Simulation summary

Al5Sb3Te3 (Pmm2)
functional: rMS-RPBEl
energy of formation: -0.3 eV/atom

SrZrO3 (R-3c)
functional: TPSS
energy of formation: -3.4 eV/atom
expt.: SrZrO3 (Pnma): formation enthalpy -1767.3 kJ/mol (298 K)

MgZn2Se3 (Cmc21)
functional: r²SCAN-L
remark: doubtful: it includes the strain energy of another functional's geometry
energy of formation: -1.0 eV/atom

Ru₂MoNb₃ (Cmmm, no. 65)
functional: HSE06
energy of formation: -0.4 eV/atom

Cs2RbWCl6 (Fm-3m)
functional: r²SCAN
energy of formation: -1.6 eV/atom

SrH2PbO2Br2 (Cm)
functional: PBEsol
energy of formation: -1.6 eV/atom

SrLa (P-6m2)
functional: LDA
energy of formation: 0.2 eV/atom

Ir₄LuLaB₄N₂ (Cmmm, no. 65)
functional: r²SCAN
energy of formation: -1.0 eV/atom

ilmenite TiMgO₃
functional: LDA
energy of formation: -3.3 eV/atom
expt.: formation enthalpy -1570 kJ/mol (298 K, Kubaschewski's thermochemical tables)

InZnAu₄Sr (I4̄m2, no. 119)
functional: r²SCAN
energy of formation: -0.5 eV/atom

TaNbMo2P4 (Amm2)
functional: PET-OMat-S (machine-learned potential)
energy of formation: -0.8 eV/atom

Sc3Zn2Al (P-3m1)
functional: PET-MAD-S 1.6 (machine-learned potential)
energy of formation: -0.5 eV/atom

PbTe₃ (P4/mmm, no. 123)
functional: LDA
energy of formation: -0.2 eV/atom

InK₂CsCl₄ (P2/m, no. 10)
functional: LDA
energy of formation: -1.8 eV/atom

RuZrLiP (F4̄3m, no. 216)
functional: SevenNet-0+D3(BJ) (machine-learned potential)
energy of formation: -0.5 eV/atom

Li2TeI4Br2 (C2)
functional: SCAN
remark: doubtful: it includes the strain energy of another functional's geometry
energy of formation: -1.0 eV/atom

InHgSe (P6̄m2, no. 187)
functional: r²SCAN
energy of formation: -0.4 eV/atom

Sn8SSe3Te4 (R-3m)
functional: GAM
energy of formation: -0.2 eV/atom

SnLa₄S₃ (I4/mmm, no. 139)
functional: PET-OMat-S (machine-learned potential)
energy of formation: -1.8 eV/atom

Nb₄TaHfN₆ (P6̄m2, no. 187)
functional: PBEsol
energy of formation: -1.4 eV/atom

Mg₄GeSe₅ (I4/m, no. 87)
functional: r²SCAN
energy of formation: -1.2 eV/atom

CuAuRhY (Pmmm, no. 47)
functional: HSE06
energy of formation: -0.6 eV/atom

Cu₂LiSbS₄ (I4̄, no. 82)
functional: optB86b-vdW
energy of formation: -0.5 eV/atom

BaIn2PbCl6 (R3)
functional: HSE06
energy of formation: -1.5 eV/atom